Calculated properties

We ran DFT-HSE06 on monoclinic BaBi3O5Cl [Cm, no. 8] and found that its calculated least direct gap is 3.07 eV, its density is 7.08 g/cm³ and its energy above competing phases is 117 meV/atom.

When orthorhombic CoMnSi2N4 [P222_1, no. 17] is calculated with DFT-r2SCAN, the net moment is 0.00 μB/atom.

We ran DFT-PBE on rhombohedral BeZnB6 (beryllium zinc boride) [R-3m, no. 166] and found that its net moment is 0.00 μB/atom.

When rhombohedral Ba2AcNbO6 (barium actinium niobium oxide) [R-3, no. 148] is calculated with DFT-r2SCAN, the calculated band gap is 3.73 eV.

As measured, Cu5V2O10 (P21/c) has a volume of 11.50 Å³/atom (diffraction). We ran DFT-r2SCAN on Cu5V2O10 [C2/m] and found that its volume is 17.2 Å³/atom.

When monoclinic BaZnGeF6 [P2_1/m, no. 11] is calculated with r²SCAN+rVV10, the volume is 14.6 Å³/atom.

We ran DFT-r2SCAN on NbNiB2 [Pnma] and found that its energy of formation is -0.67 eV/atom.

Measurements on HgCr2Se4 (Fd-3m) find an ordered moment of 3 μB (for Cr, 2 K, saturation magnetization per Cr ion) and a saturation moment per atom of 0.8 μB (spinel). We ran DFT-PBE on HgCr2Se4 [Fd-3m] and found that its largest atomic moment is 2.85 μB, its magnetisation is 0.43 T and its lead of parallel spins over the best other order is 19 meV per magnetic atom.

We ran DFT-PBE on Rb2CrF6 [P-3m1] and found that its largest atomic moment is 1.59 μB, its magnetisation is 0.15 T and its lead of parallel spins over the best other order is 0.0 meV per magnetic atom.

When monoclinic Li6Cu2ZnO6 (lithium copper zinc oxide) [C2/m, no. 12] is calculated with the learned potential PET-MAD, at its own relaxed structure and not DFT's, the volume in a learned potential, at its own relaxed structure is 9.85 Å³ per atom, the formation energy in a learned potential, at its own relaxed structures is -1.593 eV per atom and the energy above rivals in a learned potential, at its own relaxed structures is 57 meV per atom.

When Zr3Nb2GaAl3 [P63/mcm] is calculated with DFT-PBEsol, the energy of formation is -0.44 eV/atom.

When hexagonal La2Ir9Pb2B4 (lanthanum iridium lead boride) [P6/mmm, no. 191] is calculated with DFT-r2SCAN, the shear modulus is 73 GPa and the Young's modulus is 192 GPa.

We ran DFT-HSE06 on monoclinic NaBeSbF6 [P2_1, no. 4] and found that its calculated band gap is 6.78 eV.

We ran DFT-r2SCAN on monoclinic Na2CrCl4 (sodium chromium chloride) [P2_1/c, no. 14] and found that its calculated least direct gap is 1.43 eV.

When orthorhombic HfBrCl2 [Amm2, no. 38] is calculated with r²SCAN+rVV10, the density is 4.99 g/cm³, the energy above competing phases is 33 meV/atom and the cohesive energy is 4.54 eV/atom.

We ran DFT-PBE on monoclinic NiHfTa2O8 (nickel hafnium tantalum oxide) [Cm, no. 8] and found that its density is 7.31 g/cm³, its energy above competing phases is 57 meV/atom and its cohesive energy is 6.97 eV/atom.